| Crystal | Space group | System | Theory | Result | expt. |
|---|---|---|---|---|---|
| tetragonal Pt₄Sr₂As₂P | I-4m2, #119 | - | DFT (r2SCAN) | shear modulus 26 GPa; Young's modulus 72 GPa | - |
| tetragonal CoThBN | P4/nmm, #129 | spin-paired calculation | DFT (r2SCAN) | formation energy -1.07 eV per atom | - |
| Ca4RuN4 | P-1 | - | DFT (r2SCAN) | density 3.86 g/cm³; energy above competing phases 95 meV/atom; cohesive energy 4.53 eV/atom | - |
| triclinic AgP₁₅ | P-1, #2 | point defect Ge_P | r2SCAN+rVV10, against HSE06's band edges | defect's acceptor level, above the valence-band top 0.68 eV; defect's deepest level, from the nearer band edge 0.68 eV; peak of the defect's emission 0.86 eV; defect's classical barrier to capture 1.67 eV | - |
| Hf12Ti36C25 | P-31m | no spin | DFT (r2SCAN) | formation energy -0.71 eV per atom | - |
| Ti8C7 | Fm-3m | - | DFT (r2SCAN) | volume 10.8 Å³ per atom | - |
| monoclinic TiSc₄N₅ | C2/m, #12 | neutral point defect v_N | r2SCAN with the RPA's correction | energy of a vacancy of N with the RPA's correction 3.95 eV | - |
| rhombohedral TiZr₃C₄ | R-3m, #166 | - | DFT (r2SCAN) | volume 12.4 Å³ per atom | - |
| CdZnS2 | P-4m2 | - | a learned potential, harmonic, on a structure that the potential relaxed and DFT didn't | lowest optical phonon at Γ (negative if imaginary) by a learned potential 70 cm⁻¹; highest phonon at Γ without the LO shift by a learned potential 317 cm⁻¹; lowest phonon among the waves that double the cell (negative if imaginary) by a learned potential 46 cm⁻¹; most imaginary phonon (negative, or 0 if there is none) by a learned potential 0 cm⁻¹; top of the phonon spectrum by a learned potential 335 cm⁻¹; mean phonon frequency by a learned potential 199 cm⁻¹ | - |
| tetragonal RhTiMg | P4/nmm, #129 | - | r2SCAN+rVV10 | magnetic moment 0.00 μB per atom | - |
| KCu3Sb2 | C2/m | - | DFT (r2SCAN) | root-mean-square Fermi velocity 5.68 10⁵ m/s; plasma frequency along a 2.98 eV; plasma frequency along b 5.28 eV; plasma frequency along c 2.16 eV | - |
| tetragonal AlGa₃P₄ | I-42m, #121 | - | DFT (r2SCAN) | density 3.67 g/cm³; energy above competing phases 3 meV/atom; cohesive energy 3.78 eV/atom | - |
| cubic AlSc₃B | Pm-3m, #221 | - | DFT (r2SCAN) | formation energy -0.34 eV per atom | - |
| cubic IrSbTe | P2₁3, #198 | - | DFT (r2SCAN) | density 10.94 g/cm³; energy above competing phases -89 meV/atom; cohesive energy 4.46 eV/atom | density 11.2 g/cm³ (pyrite type, 298 K, ordered, X-ray density) |
| chalcopyrite InLiTe₂ | - | neutral point defect v_Te, Te-rich growth conditions | r2SCAN+rVV10 | formation energy 2.17 eV | - |
| orthorhombic MoCoTeO₆ | P2₁2₁2, #18 | - | r2SCAN+U+rVV10 | largest atomic moment 2.61 μB; magnetisation 0.00 T; lead of parallel spins over the best other order -12 meV per magnetic atom | ordered moment 3.13 μB (for Co, 10 K, powder neutron diffraction) |